Q: What does r²SCAN give for Zr4CoGa (P4/mcc)?
A: The lattice constant a is 6.543 Å, the lattice constant c is 5.451 Å, the density is 7.023 g/cm³ and the mean distance to the nearest neighbour is 2.709 Å.

Task: estimate the r²SCAN result for Rh2CuGe (Fm-3m).
Answer: lattice constant a 5.932 Å, density 10.88 g/cm³ and mean distance to the nearest neighbour 2.569 Å

Q: What does GGA-PBEsol give for V4IrNi3 (R-3m) (at 1.5 GPa)?
A: The lattice constant a is 4.099 Å, the lattice constant c is 20.09 Å, the density is 9.751 g/cm³, the mean distance to the nearest neighbour is 2.385 Å, the shortest distance from Ir to its first shell of neighbours is 2.606 Å and the longest distance from Ir to its first shell of neighbours is 2.724 Å.

Q: What does r²SCAN give for Co3Ni3Ge2Si4 (Pm) (at p = 8 GPa)?
A: The lattice constant a is 5.570 Å, the lattice constant b is 3.192 Å, the lattice constant c is 7.609 Å, the density is 7.527 g/cm³, the mean distance to the nearest neighbour is 2.291 Å and the shortest distance from Si to its first shell of neighbours is 2.256 Å.

Task: estimate the r²SCAN result for La12PdAuIn4 (P-62m) (-0.75% biaxial strain in the (0001) plane).
Answer: lattice constant a 9.025 Å, lattice constant c 8.138 Å, density 7.028 g/cm³, mean distance to the nearest neighbour 3.231 Å, shortest distance from In to its first shell of neighbours 3.393 Å and longest distance from In to its first shell of neighbours 3.733 Å

Task: estimate the r2SCAN+rVV10 result for HgCN2 (P2_1/c) ((001) in-plane biaxial strain of -0.5%).
Answer: lattice constant a 5.441 Å, lattice constant b 6.997 Å, lattice constant c 6.716 Å, density 6.650 g/cm³, mean distance to the nearest neighbour 1.443 Å and shortest distance from Hg to its first shell of neighbours 2.107 Å
Experiment gives HgCN2 (P21/c) a = 5.552 Å (diffraction by Liu et al., on the paper's own axes).

Task: estimate the r²SCAN result for VTiTaO6 (P4_2nm).
Answer: lattice constant a 4.658 Å, lattice constant c 9.020 Å, density 6.378 g/cm³ and mean distance to the nearest neighbour 1.971 Å

Task: estimate the r²SCAN result for weberite-type La3NbO7 (Pnma) ((100) in-plane biaxial strain of -1.2%).
Answer: lattice constant a 7.836 Å, lattice constant b 11.04 Å, lattice constant c 7.592 Å, density 6.288 g/cm³, mean distance to the nearest neighbour 2.146 Å and shortest distance from O to its first shell of neighbours 1.939 Å
In experiments on La3NbO7 (Pnma), a = 7.747, b = 11.149, c = 7.611 Å (diffraction, on the paper's own axes).

Q: What does r²SCAN give for Mo2IrO6 (P-3m1) (at p = 2.5 GPa) (remark: not the ground state)?
A: The lattice constant a is 3.506 Å, the lattice constant c is 8.331 Å, the density is 8.992 g/cm³, the mean distance to the nearest neighbour is 2.094 Å, the shortest distance from Mo to its first shell of neighbours is 2.108 Å and the longest distance from Mo to its first shell of neighbours is 2.142 Å.

Task: estimate the HSE result for delafossite YCuO2 (R-3m).
Answer: lattice constant a 3.522 Å, lattice constant c 17.12 Å, density 4.997 g/cm³, mean distance to the nearest neighbour 1.938 Å, shortest distance from O to its first shell of neighbours 1.825 Å and longest distance from O to its first shell of neighbours 1.825 Å
As measured, it has a = 3.533, c = 17.136 Å (delafossite).

Task: estimate the r2SCAN+D3(BJ) result for KrF3 (P2_1/c) (at p = 1.5 GPa).
Answer: lattice constant a 5.927 Å, lattice constant b 6.966 Å, lattice constant c 5.821 Å, density 3.892 g/cm³, mean distance to the nearest neighbour 1.878 Å and shortest distance from F to its first shell of neighbours 1.865 Å

Task: estimate the GGA-PBEsol result for wurtzite CuH ((0001) in-plane biaxial strain of +2.4%).
Answer: lattice constant a 2.897 Å, lattice constant c 4.365 Å, density 6.756 g/cm³, mean distance to the nearest neighbour 1.717 Å, shortest distance from Cu to its first shell of neighbours 1.717 Å and longest distance from Cu to its first shell of neighbours 1.736 Å
Experimentally, unstrained CuH (wurtzite (B4), P63mc) has a = 2.9, c = 4.62 Å and a density of 6.38 g/cm³.